r2SCAN gives Zr3V5Si (C2/m) a D_calc of 6.12 g/cc, an E_hull (compound itself excluded from the hull) of 90 meV atom⁻¹, a cohesive energy of 5.20 eV atom⁻¹ and a DOS at the Fermi level of 1.14 per eV per atom.
r2SCANh gives ZnTa2O6 (P4_22_12) a calculated Eg^dir of 4.51 eV, a bandgap calculated with spin–orbit coupling (SOC) of 4.33 eV, a D_calc of 8.10 g/cc and an E_hull (compound itself excluded from the hull) of 45 meV atom⁻¹. Experimentally, ZnTa2O6 (Pbcn) has a band gap of 4.36 eV.
r2SCAN+U predicts that Mn3Fe5O12 (R-3) has a volume per atom of 10.5 Å³ per atom.
r2SCAN+rVV10 predicts that Sb2Te3 (P6_3mc) has a compression modulus of 31 GPa. When Sb2Te3 (alpha, rhombohedral, R-3m) is measured, the bulk modulus is 36.1 GPa (powder, equation of state from earlier experiments).
G0W0 with the Bethe-Salpeter equation (from r2SCAN) predicts that ordered Cd0.25Zn0.75CN2 (I-42m) has a calculated Eg^opt (G0W0+BSE) of 4.19 eV and a calculated exciton binding energy included in the optical gap of 0.51 eV.
r2SCAN predicts that Sr4Zr3O10 (Pbca) has a D_calc of 5.27 g/cc, an E_hull (compound itself excluded from the hull) of 5 meV atom⁻¹ and a cohesive energy of 6.61 eV atom⁻¹.
r2SCAN+U gives Fe2TiO5 (Cmc2_1) a compression modulus of 190 GPa.
r2SCAN, with HSE06's ε∞ predicts that TiNbVO6 (Pc) has an ω_max(Γ) with LO–TO splitting of 850 1/cm and a largest principal refractive index of 2.49.
phonons at Γ and the response to a field (r2SCAN) gives Ra2YBiO6 (Fm-3m) (temperature: 900, bands: hse06, carriers: electrons, doping: 19) a DC dielectric constant specified in the AMSET settings of 23.9 and an effective energy of the polar optical phonons of 49 meV.
r2SCAN predicts that NiP2 (Pbca) has a compression modulus of 155 GPa.
r2SCAN predicts that AlSiCN (P3m1) (temperature: 300) has a highest principal lattice thermal conductivity (LTC) at 300 K from an r2SCAN phonon BTE calculation of 325.60 W/m-K, an isotope-pure κph at T = 300 K, averaged over directions (BTE, r2SCAN) of 302.63 W/m-K, a proportion of heat-carrying phonon scattering due to four-phonon interactions in an r2SCAN BTE calculation at 300 K of 1.5 %, a MFP below which phonons contribute 50% of κ_lat at 300 K (r²SCAN, BTE) of 418.7 nm, a r2SCAN phonon thermal conductivity in the a direction at 300 K from Boltzmann transport theory of 325.60 W/m-K and a r2SCAN lattice thermal conductivity κL in the b direction at 300 K from the phonon Boltzmann equation of 325.60 W/m-K.
r2SCAN predicts that the Heusler Co2MnSn (210) surface has an electron work function of 4.22 eV.
HSE06 gives LiCuTiO3 (R3c) a net magnetization of 0.00 μ_B/atom.
r2SCAN predicts that AlZr8N7 (P6_3/mmc) has a volume per atom of 13.1 Å³ per atom.
r2SCAN+rVV10 predicts that Cs2HgCl4 (P2_12_12) has a compression modulus of 9 GPa.
r2SCAN+rVV10 predicts that Li4ZnP2 (R3m) has an E_form of -0.70 eV atom⁻¹.
perturbation theory (r2SCAN) gives In2Ga2SnTe4 (C2) (temperature: 600, bands: hse06, carriers: electrons, doping: 19) a high-frequency dielectric constant ε∞ used in the AMSET calculation of 10.6.
r2SCAN+U predicts that Rb3CuO3 (P2_1/c) has an E_form of -1.18 eV atom⁻¹.
r2SCAN+rVV10 predicts that BaSr3Zn4Sn19 (R3m) has a volume per atom of 30.1 Å³ per atom.
PBEsol gives B9C2N9 (R3m) a net magnetization of 0.00 μ_B/atom.
r2SCAN predicts that ordered Ga0.25Al0.75N (Pm) has a compression modulus of 207 GPa.
r2SCAN+rVV10 predicts that orthorhombic SiAs2 (non-spin-polarized) has a compression modulus of 25 GPa.
r2SCAN gives Ta3B4 (Immm) a G of 225 GPa and an elastic modulus of 542 GPa.
r2SCAN+rVV10 predicts that Po3Se4 (P-1) has a compression modulus of 38 GPa.